{"compound": "trigonal Zn2NOF5", "space_group": "P31m", "method": "HSE06+D3", "formation energy [eV per atom]": -1.69}
{"compound": "trigonal PSe2", "space_group": "P-3m1", "method": "optB86b-vdW", "formation energy [eV per atom]": 0.01}
{"compound": "rhombohedral HfSnO3", "space_group": "R3m", "method": "r2SCAN+rVV10", "formation energy [eV per atom]": -2.76}
{"compound": "Lu4Al2O9", "space_group": "P21/c", "method": "r2SCAN", "formation energy [eV per atom]": -3.66}
{"compound": "tetragonal Cr3CN2", "space_group": "P4/mmm", "method": "r2SCAN", "formation energy [eV per atom]": 0.14}
{"compound": "rhombohedral Mo8BS16Br3", "space_group": "R32", "method": "r2SCAN+rVV10", "formation energy [eV per atom]": -0.92}
{"compound": "Ga2Si3Se2", "space_group": "P-3m1", "method": "r2SCAN+rVV10", "formation energy [eV per atom]": -0.38}
{"compound": "rhombohedral Hg3UO6", "space_group": "R-3", "method": "r2SCAN", "formation energy [eV per atom]": -1.49}
{"compound": "CaNi2Cu2Al", "space_group": "Cmmm", "method": "r2SCAN", "formation energy [eV per atom]": -0.27}
{"compound": "hexagonal Sc2SiBSe", "space_group": "P-6m2", "method": "r2SCAN", "formation energy [eV per atom]": -1.13}
{"compound": "tetragonal KNa4Ca4(AsO4)4F", "space_group": "I4/m", "method": "r2SCAN", "formation energy [eV per atom]": -2.33}
{"compound": "δ′-LiAl3", "space_group": "Pm-3m", "method": "r2SCAN", "formation energy [eV per atom]": -0.08}
{"compound": "orthorhombic MnAlGe", "space_group": "Imm2", "method": "r2SCAN", "formation energy [eV per atom]": -0.07}
{"compound": "rhombohedral ZrTe2", "space_group": "R-3m", "experiment": "ZrTe2 (P-3m1): formation enthalpy = -294.1 kJ/mol (powder, 298.15 K, fluorine combustion calorimetry)", "method": "r2SCAN+D4", "formation energy [eV per atom]": -1.05}
{"compound": "rhombohedral Ti2CN", "space_group": "R-3m", "method": "r2SCAN", "formation energy [eV per atom]": -1.50}
{"compound": "Y3S4", "space_group": "I4/mmm", "method": "r2SCAN", "formation energy [eV per atom]": -2.35}
{"compound": "cubic ordered Hf0.5Ti0.5Ru", "space_group": "Fm-3m", "method": "r2SCAN", "formation energy [eV per atom]": -0.82}
{"compound": "trigonal Bi3O3S", "space_group": "P-31m", "method": "r2SCAN", "formation energy [eV per atom]": -0.88}
{"compound": "tetragonal Mn3Al2Si4", "space_group": "I4/mmm", "method": "r2SCAN", "formation energy [eV per atom]": -0.26}
{"compound": "orthorhombic BeGaNS", "space_group": "Pca21", "method": "r2SCAN", "formation energy [eV per atom]": -0.93}
{"compound": "Cs6SBr", "space_group": "C2/m", "method": "optB86b-vdW", "formation energy [eV per atom]": -0.84}
{"compound": "rhombohedral ordered ScZr0.8Ti0.2CoNiAs2", "space_group": "R3m", "method": "r2SCAN", "formation energy [eV per atom]": -0.97}
{"compound": "triclinic GeSiO(PO4)2", "space_group": "P1", "method": "r2SCAN", "formation energy [eV per atom]": -2.39}
{"compound": "Cr5Si3", "space_group": "I4/mcm", "experiment": "formation enthalpy = -64 kcal/mol (298 K)", "method": "r2SCAN", "formation energy [eV per atom]": -0.19}
{"compound": "ZnSi3SbAs", "space_group": "P-3m1", "method": "r2SCAN+rVV10", "formation energy [eV per atom]": 0.01}
{"compound": "orthorhombic MgGa2SiN4", "space_group": "Pmn21", "method": "r2SCAN", "formation energy [eV per atom]": -1.00}
{"compound": "Cs3Ag", "space_group": "Cmcm", "method": "r2SCAN", "formation energy [eV per atom]": 0.03}
{"compound": "GeSbTe3", "space_group": "R3m", "method": "optB86b-vdW", "formation energy [eV per atom]": -0.07}
{"compound": "tetragonal LaNi2P2", "space_group": "I4/mmm", "method": "r2SCAN", "formation energy [eV per atom]": -1.06}
{"compound": "orthorhombic LiCa2Ge6", "space_group": "Amm2", "method": "r2SCAN", "formation energy [eV per atom]": -0.28}
{"compound": "orthorhombic K2Se3", "space_group": "Aea2", "method": "r2SCAN+rVV10", "formation energy [eV per atom]": -0.94}
{"compound": "tetragonal Rb2Sn2O3", "space_group": "P42/nnm", "method": "r2SCAN", "formation energy [eV per atom]": -1.57}